DFT results

| compound | space group | case | expt. | method | remark | result |
|---|---|---|---|---|---|---|
| orthorhombic MoCr3O8 | Cmmm, No. 65 | - | - | GGA-PBEsol | - | density of states within about 0.4 eV of the Fermi level 0.361 states/eV per atom; spin polarisation near the Fermi level 76.49 %; largest spin moment on one atom 2.516 μB |
| trigonal Ag9InAuBi | P3m1, No. 156 | - | - | PW91 | doubtful | density of states within about 0.4 eV of the Fermi level 0.269 states/eV per atom |
| orthorhombic NbWMo2S8 | Pmm2, No. 25 | +2.4% uniaxial strain along [100] | - | GFN1-xTB (tight binding) | - | density of states within about 0.4 eV of the Fermi level 0.390 states/eV per atom; energy relative to the unstrained cell 4.396 meV/atom; uniaxial stress, positive in tension 3.127 GPa |
| monoclinic CuGaSeTe | Cm, No. 8 | - | - | GGA-PBEsol | - | density of states within about 0.4 eV of the Fermi level 0.440 states/eV per atom |
| YFe3 | R-3m | - | ordered moment = 1.77 μB (polycrystal, for Fe, 2 K, mean over Fe sites) | GGA-PBEsol | - | density of states within about 0.4 eV of the Fermi level 1.036 states/eV per atom; spin polarisation near the Fermi level -14.81 %; largest spin moment on one atom 2.203 μB |
| orthorhombic TaMo3S8 | Imm2, No. 44 | +1% uniaxial strain along [010], other dimensions held | - | PBE+D3(BJ) | - | density of states within about 0.4 eV of the Fermi level 0.231 states/eV per atom; energy relative to the unstrained cell 0.224 meV/atom; uniaxial stress, positive in tension 0.650 GPa |
| HfTa5C6 | P-3m1 | -1.2% uniaxial strain along [0001] | - | GGA-PBEsol | - | density of states within about 0.4 eV of the Fermi level 0.291 states/eV per atom; energy relative to the unstrained cell 2.580 meV/atom; uniaxial stress, positive in tension -5.949 GPa |
| monoclinic TiWMo2Se6Te2 | Cm, No. 8 | +1% biaxial strain in the (100) plane | - | r2SCAN+rVV10 | - | density of states within about 0.4 eV of the Fermi level 0.306 states/eV per atom |
| Ti4CN3 | Pmmm | at 6 GPa | - | r²SCAN | - | density of states within about 0.4 eV of the Fermi level 0.351 states/eV per atom |
| trigonal Pb2CGe | P3m1, No. 156 | at 2 GPa | - | LDA | - | density of states within about 0.4 eV of the Fermi level 0.376 states/eV per atom |
| hexagonal TaZrN2 | P-6, No. 174 | on the lattice of TaVN2 | - | TPSS | - | density of states within about 0.4 eV of the Fermi level 0.308 states/eV per atom |
| trigonal NbMo2N3 | P-3m1, No. 164 | - | - | SCAN | - | density of states within about 0.4 eV of the Fermi level 0.428 states/eV per atom |
| Au5Ag6In3 | P3m1 | - | - | PBE+D3(BJ) | - | density of states within about 0.4 eV of the Fermi level 0.267 states/eV per atom |
| trigonal ordered TiS0.5Se0.75Te0.75 | P3m1, No. 156 | - | - | optB88-vdW | - | density of states within about 0.4 eV of the Fermi level 0.552 states/eV per atom |
| rhombohedral Ta2MoCo9 | R3m, No. 160 | +1.6% biaxial strain in the (0001) plane, other dimensions held | - | GGA-PBEsol | - | density of states within about 0.4 eV of the Fermi level 1.032 states/eV per atom; mean in-plane stress, positive in tension 9.839 GPa |
| cubic arsenic (As) | Im-3m, No. 229 | - | - | LDA | - | density of states within about 0.4 eV of the Fermi level 0.520 states/eV per atom; energy relative to the Pm-3m structure 317.1 meV/atom |
| monoclinic TaW3S8 | Cm, No. 8 | +2% biaxial strain in the (100) plane | - | GGA-PBE | doubtful | density of states within about 0.4 eV of the Fermi level 0.214 states/eV per atom |
| cubic copper chromite | - | - | - | revTPSS | doubtful | density of states within about 0.4 eV of the Fermi level 0.483 states/eV per atom; spin polarisation near the Fermi level 99.25 % |
| orthorhombic TiNiSi | Pnma | at 6 GPa | - | GGA-PBE | - | density of states within about 0.4 eV of the Fermi level 0.528 states/eV per atom |
| triclinic NaNbOH3 | P-1, No. 2 | at 3 GPa | - | GGA-PBEsol | - | density of states within about 0.4 eV of the Fermi level 0.172 states/eV per atom |
| tetragonal thallium monosulfide (TlS) | I4/mcm, No. 140 | - | - | GGA-PBE | doubtful | density of states within about 0.4 eV of the Fermi level 0.255 states/eV per atom |
| Sn2Si4C5Ge | P3m1 | +1% biaxial strain in the (0001) plane | - | r²SCAN | - | density of states within about 0.4 eV of the Fermi level 0.151 states/eV per atom |
| Hf2GeNbO8 | Amm2 | - | - | PW91 | - | density of states within about 0.4 eV of the Fermi level 0.113 states/eV per atom |
| tetragonal Nb3SnS8 | P-4m2, No. 115 | - | - | rev-vdW-DF2 | doubtful | density of states within about 0.4 eV of the Fermi level 0.706 states/eV per atom |
| Chevrel-phase LiMo6Se8 | R-3 | +2% uniaxial strain along [1-100] | - | GFN1-xTB (tight binding) | - | density of states within about 0.4 eV of the Fermi level 0.678 states/eV per atom |
| monoclinic ordered Hf0.5Ti0.5NbO4 | Pm, No. 6 | at 8 GPa | - | LAK | - | density of states within about 0.4 eV of the Fermi level 0.414 states/eV per atom |
| delta-MoN | P63mc | +2% biaxial strain in the (0001) plane | - | rSCAN | doubtful: the average over energy may be far from the value at the Fermi level itself, and can even change the other way | density of states within about 0.4 eV of the Fermi level 0.372 states/eV per atom |
| monoclinic CaCH2Se3Cl | C2/m, No. 12 | - | - | r²SCAN | - | density of states within about 0.4 eV of the Fermi level 0.186 states/eV per atom |
| hexagonal ordered Nb0.5Ta0.5MoS4 | P-6m2, No. 187 | at 2 GPa | - | LDA | doubtful | density of states within about 0.4 eV of the Fermi level 0.344 states/eV per atom |
| RhCo3 | P-6m2 | at 20 GPa | - | GGA-PBEsol | - | density of states within about 0.4 eV of the Fermi level 1.112 states/eV per atom; largest spin moment on one atom 1.534 μB |
| V2NbMoO8 | Cmmm | -0.8% uniaxial strain along [001] | - | GGA-PBEsol | - | density of states within about 0.4 eV of the Fermi level 0.497 states/eV per atom; spin polarisation near the Fermi level 37.01 %; largest spin moment on one atom 1.242 μB; energy relative to the unstrained cell 0.685 meV/atom; uniaxial stress, positive in tension -2.075 GPa |
| cubic MnGa4 | Im-3m, No. 229 | -2% uniaxial strain along [110] | - | GGA-PBE | doubtful | density of states within about 0.4 eV of the Fermi level 0.353 states/eV per atom |